Calculated properties

| compound | space group | theory | remark | result | observed |
|---|---|---|---|---|---|
| monoclinic Au2CsSc3Te6 | C2/m | DFT-LDA | doubtful | shear modulus (Hill average) 20.38 GPa; Young's modulus (Hill average) 52.28 GPa; Poisson's ratio (Hill average) 0.282; longitudinal speed of sound in a polycrystal 3.132 km/s; transverse speed of sound in a polycrystal 1.724 km/s; elastic Debye temperature 186.6 K | - |
| Ni6PGaSn | P-6 | PET-OMat-S (machine-learned potential) | - | shear modulus (Hill average) 49.11 GPa; Young's modulus (Hill average) 133.4 GPa; highest zone-centre vibration of the computed cell 421.9 cm⁻¹; energy of mixing from Ni6PSn2 and Ni6PGa2 in the P-62m structure 6.340 meV/atom | - |
| Cs3P2Br7Cl2 | Cm | SevenNet-0 (machine-learned potential) | - | shear modulus (Hill average) 2.84 GPa; Young's modulus (Hill average) 7.58 GPa; highest zone-centre vibration of the computed cell 418.1 cm⁻¹; energy of mixing from Cs3P2Cl9 and Cs3P2Br9 in the P-3m1 structure -15.46 meV/atom; Poisson's ratio (Hill average) 0.334; longitudinal speed of sound in a polycrystal 1.815 km/s | - |
| orthorhombic NTiZr | Cmmm | SevenNet-l3i5 (machine-learned potential) | - | shear modulus (Hill average) 48.58 GPa; Young's modulus (Hill average) 134.0 GPa | - |
| trigonal As2SnZn | P3m1 | PET-MAD-S 1.6 (machine-learned potential) | - | shear modulus (Hill average) 30.27 GPa; Young's modulus (Hill average) 76.81 GPa; elastic constant C11 105.6 GPa; elastic constant C12 41.56 GPa; elastic constant C13 22.73 GPa; elastic constant C33 113.0 GPa | As2SnZn (I-42d): Young's modulus = 97.7 GPa |
| trigonal Ga6SSe3Te2 | P321 | PET-OMAD-S+D3(BJ) (machine-learned potential) | - | shear modulus (Hill average) 21.18 GPa; Young's modulus (Hill average) 53.24 GPa; highest zone-centre vibration of the computed cell 334.5 cm⁻¹; energy of mixing from Ga2TeSe and Ga2SSe in the P-6m2 structure -5.765 meV/atom | - |
| Zn3CdS3Se | Cm | PET-OMAD-S (machine-learned potential) | - | shear modulus (Hill average) 26.57 GPa; Young's modulus (Hill average) 70.46 GPa; highest zone-centre vibration of the computed cell 317.2 cm⁻¹; energy of mixing from Zn4S3Se and Cd4S3Se in the Cm structure 17.17 meV/atom | - |
| cubic perovskite BaO3Ti | - | PET-MAD-S 1.6 (machine-learned potential) | - | shear modulus (Hill average) 114.1 GPa; Young's modulus (Hill average) 279.5 GPa; Poisson's ratio (Hill average) 0.225; longitudinal speed of sound in a polycrystal 7.271 km/s; transverse speed of sound in a polycrystal 4.333 km/s; elastic Debye temperature 611.4 K | Young's modulus = 120 GPa (cubic, ceramic, above Tc); BaO3Ti (P4mm): Poisson's ratio = 0.31 (ceramic, density 5.5 g/cm3), longitudinal speed of sound = 5.65 km/s (density 5.5 g/cm3), transverse speed of sound = 3160 m/s (298 K, poled ceramic, constant D); BaO3Ti (tetragonal, P4mm): shear modulus = 67 GPa (polycrystal, 293 K, isotropic average from single-crystal data) |
| monoclinic MoS2Se2W | Pm | GFN1-xTB (tight binding) | doubtful: it relaxed to a cell whose proportions differ from the given one's by over 8% | shear modulus (Hill average) 31.74 GPa; Young's modulus (Hill average) 79.55 GPa; Poisson's ratio (Hill average) 0.253 | - |
| cubic GeNi4O8Si | F-43m | MACE-MPA-0 (machine-learned potential) | - | shear modulus (Hill average) 94.94 GPa; Young's modulus (Hill average) 249.1 GPa; highest zone-centre vibration of the computed cell 781.9 cm⁻¹; energy of mixing from Ni2SiO4 and Ni2GeO4 in the Fd-3m structure 6.630 meV/atom | - |
| GeSi4C | Cm | PET-MAD-S 1.6 (machine-learned potential) | - | shear modulus (Hill average) 72.20 GPa; Young's modulus (Hill average) 177.3 GPa | - |
| monoclinic AsCa4I2P | C2/m | PET-MAD-S 1.6 (machine-learned potential) | - | shear modulus (Hill average) 21.19 GPa; Young's modulus (Hill average) 52.66 GPa | - |
| K2NiAs2 | Cmcm | GGA-PBEsol | - | shear modulus (Hill average) 13.19 GPa; Young's modulus (Hill average) 33.38 GPa; Poisson's ratio (Hill average) 0.266; longitudinal speed of sound in a polycrystal 3.342 km/s; transverse speed of sound in a polycrystal 1.888 km/s; elastic Debye temperature 211.7 K | - |
| rhombohedral Al8AsP3Sb4 | R3m | MACE-MPA-0 (machine-learned potential) | - | shear modulus (Hill average) 29.06 GPa; Young's modulus (Hill average) 76.10 GPa; elastic constant C11 110.2 GPa; elastic constant C12 45.36 GPa; elastic constant C13 41.34 GPa; elastic constant C33 122.0 GPa | - |
| monoclinic Br2InNbP2 | Pm | PBE+D3(BJ) | - | shear modulus (Hill average) 11.10 GPa; Young's modulus (Hill average) 29.08 GPa | - |
| cubic BN | F-43m | GGA-PBEsol | - | shear modulus (Hill average) 388.5 GPa; Young's modulus (Hill average) 873.3 GPa; elastic constant C11 792.7 GPa; elastic constant C12 184.2 GPa; elastic constant C44 457.5 GPa | shear modulus = 405 GPa (cubic, polycrystal, 298 K), Young's modulus = 850 GPa (cubic, polycrystal, bulk, 100 nm indent depth, nanoindentation), C11 = 820 GPa (cubic, 298 K), C12 = 190 GPa (cubic (c-BN)), C44 = 480 GPa (cubic) |
| monoclinic AlInO3 | C2/m | MACE-MPA-0 (machine-learned potential) | - | shear modulus (Hill average) 64.91 GPa; Young's modulus (Hill average) 168.9 GPa; Poisson's ratio (Hill average) 0.301; longitudinal speed of sound in a polycrystal 6.639 km/s; transverse speed of sound in a polycrystal 3.542 km/s; elastic Debye temperature 512.0 K | - |
| Na2AlInSi4O12 | C2 | MACE-MPA-0 (machine-learned potential) | - | shear modulus (Hill average) 62.23 GPa; Young's modulus (Hill average) 156.3 GPa; highest zone-centre vibration of the computed cell 1016 cm⁻¹; energy of mixing from NaInSi2O6 and NaAlSi2O6 in the C2/c structure 10.22 meV/atom; Poisson's ratio (Hill average) 0.256; longitudinal speed of sound in a polycrystal 7.231 km/s | - |
| KMgZn3AsO3 | Amm2 | SevenNet-0 (machine-learned potential) | - | shear modulus (Hill average) 23.21 GPa; Young's modulus (Hill average) 61.53 GPa; highest zone-centre vibration of the computed cell 552.3 cm⁻¹ | - |
| cubic perovskite BaO3Sn | - | MACE-MPA-0+D3(BJ) (machine-learned potential) | - | shear modulus (Hill average) 87.54 GPa; Young's modulus (Hill average) 217.4 GPa; elastic constant C11 264.3 GPa; elastic constant C12 78.52 GPa; elastic constant C44 84.14 GPa; Poisson's ratio (Hill average) 0.242 | shear modulus = 99.9 GPa (polycrystal, 95% dense, ultrasonic pulse-echo), Young's modulus = 244 GPa (cubic, ceramic), Poisson's ratio = 0.22 (cubic, ceramic, 298 K, about 95% dense, derived from measured E and G) |
| cubic BaClNaO6Sr | F-43m | PBE+D3(BJ) | - | shear modulus (Hill average) 61.55 GPa; Young's modulus (Hill average) 153.4 GPa; highest zone-centre vibration of the computed cell 634.6 cm⁻¹; energy of mixing from NaSr2O6Cl and NaBa2O6Cl in the Fm-3m structure 12.04 meV/atom | - |
| rhombohedral AsI6La | R3 | PET-OMat-S+D3(BJ) (machine-learned potential) | - | shear modulus (Hill average) 5.95 GPa; Young's modulus (Hill average) 15.17 GPa; highest zone-centre vibration of the computed cell 169.7 cm⁻¹; energy of mixing from LaI3 and AsI3 in the R-3 structure 13.22 meV/atom; Poisson's ratio (Hill average) 0.274 | - |
| orthorhombic CoCrCu | Imm2 | MACE-MPA-0 (machine-learned potential) | doubtful: it relaxed to a cell whose proportions differ from the given one's by over 8% | shear modulus (Hill average) 67.91 GPa; Young's modulus (Hill average) 177.4 GPa; Poisson's ratio (Hill average) 0.306; longitudinal speed of sound in a polycrystal 5.358 km/s; transverse speed of sound in a polycrystal 2.833 km/s; elastic Debye temperature 418.7 K | - |
| monoclinic Ga4Ru3 | C2/m | MACE-MPA-0 (machine-learned potential) | - | shear modulus (Hill average) 33.92 GPa; Young's modulus (Hill average) 89.57 GPa | - |